Computed values

r²SCAN gives ZnInGaSe$_{4}$ (I$\bar{4}$) a cell volume per atom of 25.7 Å3/atom.
r²SCAN+rVV10 gives GeAs (R3m) a cell volume per atom of 24.1 Å3/atom.
r²SCAN+rVV10 predicts that YThSb$_{2}$Te$_{2}$ (P4mm) has a cell volume per atom of 29.0 Å3/atom.
r²SCAN gives MgPdAg (Cmmm) a cell volume per atom of 16.3 Å3/atom.
r²SCAN gives Pb$_{2}$ZnTeO$_{6}$ (Fm$\bar{3}$m) a cell volume per atom of 12.8 Å3/atom.
r²SCAN predicts that BaZnTiO$_{4}$ (P1) has a cell volume per atom of 16.2 Å3/atom.
r²SCAN+rVV10 gives Cs$_{4}$Ag$_{3}$AuI$_{8}$ (Pm) a cell volume per atom of 40.2 Å3/atom.
r²SCAN predicts that KSmHf2O6 (Pmn21) has a cell volume per atom of 13.3 Å3/atom.
r²SCAN+rVV10 predicts that Na$_{2}$O$_{2}$ (Immm) has a cell volume per atom of 12.7 Å3/atom. In the lab, Na2O2 (P-62m) shows a volume of 12.40 Å³/atom (diffraction).
r²SCAN+rVV10 predicts that 10H-PbI$_{2}$ has a cell volume per atom of 42.5 Å3/atom. Measurements on PbI2 (R-3m) find a volume of 41.84 Å³/atom (diffraction).
r²SCAN+rVV10 gives S3O8 (P1) a cell volume per atom of 15.4 Å3/atom.
r²SCAN+rVV10 predicts that HgNbO$_{3}$ (P$\bar{3}$) has a cell volume per atom of 18.1 Å3/atom.